When 2H-Ag is calculated with r2SCAN, the unit cell dimension a is 2.903 Å, the lattice parameter c is 4.753 Å, the density is 10.33 g/cc, the nearest-neighbor distance averaged over all atoms is 2.903 Å and the average distance d_avg from Ag to the 12 nearest atoms is 2.905 Å. Experiment gives it a = 2.93, c = 4.79 Å (diffraction). Experiment gives Ag (cubic close-packed, Fm-3m) a density of 10.5 g/cm³.
When hexagonal Sr3Na3AsSb2 in P-62m is calculated with r2SCAN, the unit cell dimension a is 8.139 Å, the lattice parameter c is 4.777 Å, the density is 3.940 g/cc, the nearest-neighbor distance averaged over all atoms is 3.159 Å, the minimum distance from Na to its nearest neighbors is 3.054 Å and the distance from Na to its farthest first-shell neighbor is 3.805 Å.
We ran r2SCAN on Hf2CN4 in P-3m1 and found that its unit cell dimension a is 3.504 Å, its lattice parameter c is 8.025 Å, its density is 8.271 g/cc and its nearest-neighbor distance averaged over all atoms is 1.713 Å.
We ran r2SCAN on tetragonal Mg2SeTe in I-42d and found that its unit cell dimension a is 6.210 Å, its lattice parameter c is 12.37 Å, its density is 3.554 g/cc, its nearest-neighbor distance averaged over all atoms is 2.640 Å, its minimum distance from Se to its nearest neighbors is 2.592 Å and its distance from Se to its farthest first-shell neighbor is 2.592 Å.
We ran r2SCAN on tetragonal Ca2LiPO in P4/mmm and found that its unit cell dimension a is 4.647 Å, its lattice parameter c is 3.997 Å, its density is 2.579 g/cc and its nearest-neighbor distance averaged over all atoms is 2.342 Å.
When emplectite (BiCuS2) (P = 4.5 GPa) is calculated with r2SCAN, the unit cell dimension a is 6.072 Å, the unit cell dimension b is 3.833 Å, the lattice parameter c is 14.14 Å, the density is 6.793 g/cc, the nearest-neighbor distance averaged over all atoms is 2.332 Å and the minimum distance from S to its nearest neighbors is 2.244 Å. In the lab, BiCuS2 (Pnma) shows a = 6.141, b = 3.919, c = 14.524 Å (diffraction, on the paper's own axes). In the lab, BiCuS2 (emplectite, Pnma) at ambient pressure shows a density of 6.38 g/cm³ (298 K).
We ran HSE06 on monoclinic AlGa3P3Sb in Cm and found that its unit cell dimension a is 13.20 Å, its unit cell dimension b is 3.982 Å, its lattice parameter c is 6.905 Å, its density is 4.189 g/cc, its nearest-neighbor distance averaged over all atoms is 2.395 Å and its conventional-cell β is 100.0 °.
When trigonal Al2GaP2As in P3m1 is calculated with r2SCAN, the unit cell dimension a is 3.914 Å, the lattice parameter c is 9.582 Å, the density is 3.404 g/cc, the nearest-neighbor distance averaged over all atoms is 2.380 Å, the minimum distance from As to its nearest neighbors is 2.418 Å and the distance from As to its farthest first-shell neighbor is 2.450 Å.